Calculated properties

CaNi5Si3 [P4/mmm]; DFT (r2SCAN); crystallographic density Dx: 5.93 g/cm^3; E_hull (compound itself excluded from the hull): 40 meV per atom; E_coh per atom: 4.93 eV per atom; electronic DOS g(EF): 0.48 per eV per atom
monoclinic CsTlPbO4 (cesium thallium lead oxide) [P2/m]; r²SCAN+rVV10; ΔHf: -1.1 eV per atom
orthorhombic CsFeSnS3 (cesium iron tin sulfide) [Fmm2]; r²SCAN+rVV10; crystallographic density Dx: 4.08 g/cm^3; E_hull (compound itself excluded from the hull): 42 meV per atom; E_coh per atom: 3.93 eV per atom
trigonal TlCu(SO4)2 [P-3]; DFT (r2SCAN); mean atomic volume: 14 Å3/atom
Sc3Os2Si [Fd-3m]; DFT (r2SCAN); mean atomic volume: 18 Å3/atom
trigonal Ge(OH)2 [P-3m1]; r²SCAN+rVV10; ΔHf: -0.8 eV per atom
orthorhombic dichlorodioxomolybdenum(VI) [Fmm2]; vdW-DF3-opt2; net magnetic moment μ: 0.0 μB per atom
rhombohedral Ba2SrTeO6 [R-3]; AFQMC on the volume (with the RPA's size correction and r²SCAN's curve); equilibrium volume V0 from auxiliary-field QMC: 15.75 Å3/atom; bulk modulus from auxiliary-field quantum Monte Carlo: 112 GPa
hexagonal TlMnSe2 (thallium manganese selenide) [P63/mmc]; DFT (r2SCAN); mean atomic volume: 24 Å3/atom
CaMnTeO6 [P312]; r²SCAN+U; mean atomic volume: 12 Å3/atom
tetragonal Pa2C2Te [I4/mmm]; DFT (PBE); calculated electronic band gap: 0.6 eV
tetragonal intermetallic SrZn2 [P42/mmc], spin-paired calculation; DFT (r2SCAN); mean atomic volume: 25 Å3/atom; vs lab value: SrZn2 (Imma): volume 24.28 Å³/atom (diffraction)